First-principles data

According to SevenNet-l3i5 (machine-learned potential), Ba2Ga3Si in No. 187 has an average volume per atom of 28.3 Å³/atom.

According to SevenNet-l3i5 (machine-learned potential), Ir4P3N5 in No. 1 has an average volume per atom of 12.2 Å³/atom.

According to HSE, ErRuAuSn in No. 119 has an average volume per atom of 19.0 Å³/atom.

At the GGA-PBEsol level, Pd4Te in No. 43 shows an average volume per atom of 16.0 Å³/atom.

At the SevenNet-l3i5 (machine-learned potential) level, Ge3Sn5 in Fmm2 shows an average volume per atom of 30.8 Å³/atom.

According to HSE, Ca2PtCuAl4 in No. 6 has an average volume per atom of 19.6 Å³/atom.

According to PET-OMat-S (machine-learned potential), Ga3AlP2As2 in No. 6 has an average volume per atom of 22.2 Å³/atom.

According to MACE-MPA-0 (machine-learned potential), BaYb2NiO5 in No. 71 has an average volume per atom of 13.2 Å³/atom. When it is measured, the volume is 13.11 Å³/atom (diffraction).